{"formula": "orthorhombic copper germanate", "sg": "No. 51", "case": "manganese-for-copper substitution, 1 of 6 replaced", "xc": "HISS", "remark": "not the ground state", "theoretical max. energy gap near EF [eV]": 2.608, "theoretical electronic gap between occupied and empty levels [eV]": 0.945, "M_tot per cell [μ_B]": 10, "maximum spin magnetic moment on a single atom [μ_B]": 4.118, "lab value": "undoped CuGeO3 (Pmma): optical gap = 3.5 eV (roughly, at an unstated temperature, from the absorption edge)"}
{"formula": "Lu3Te2SeH3", "sg": "No. 155", "xc": "SCAN+rVV10", "mh* (harmonic average over directions) [mₑ]": 0.177, "ΔH_mix relative to LuTeH (P-6m2) and LuSeH (P-6m2) [meV per atom]": 24.69}